Formula	Space group	Case	Method	Remark	Volume [Å^3/atom]	experiment
orthorhombic HfGe	#71	-	DFT-PBEsol	-	18.7	-
CoAg7	Fm-3m	-	MS1	not the ground state	16.3	-
tetragonal Co2ZrSi2	#139	-2% uniaxial strain parallel to [100]	PET-OMat-S (machine-learned potential)	-	13.5	-
triclinic C4Cl4S3	#2	at a pressure of 2 GPa	r2SCAN+D3(BJ)	-	18.4	C4Cl4S3 (P-1) at ambient pressure: volume = 21.18 Å³/atom (180 K, diffraction)
tetragonal PdNiSb4	#123	-	SevenNet-l3i5 (machine-learned potential)	-	23.3	-
MgCdTe2	Pmn21	-	DFT-PBEsol	-	33.8	-
Cd5Hg3S8	P3m1	-0.8% biaxial strain in the (11-20) plane	Stillinger-Weber (force field)	-	24.7	-
hexagonal Zr2SiC	#194	-	DFT-PBEsol	-	15.7	-
trigonal PtSn2Nb2S10	#164	-	r2SCAN+D3(BJ)	-	20.7	-
trigonal NbMoAlC	#164	-	MS0	-	13.8	-
alpha-PbO2-type GeO2	Pbcn	-3% biaxial strain in the (010) plane	DFT-PBEsol	-	8.9	unstrained GeO2 (P42/mnm): volume = 9.22 Å³/atom (diffraction)
CaAuHg3	I4mm	-	DFT-HSE06	-	25.2	-
monoclinic IrPd2NiSi4	#6	-	DFT-PBEsol	-	13.8	-
monoclinic GaAlBP3	#8	-	PET-OMAD-S (machine-learned potential)	-	17.0	-
tetragonal Ti2Fe2Rh2SiAl	#115	-	PET-OMat-S (machine-learned potential)	-	13.0	-
trigonal Cs2TcF6	#164	-	DFT-PBEsol	-	18.3	volume = 18.66 Å³/atom (200 K, diffraction)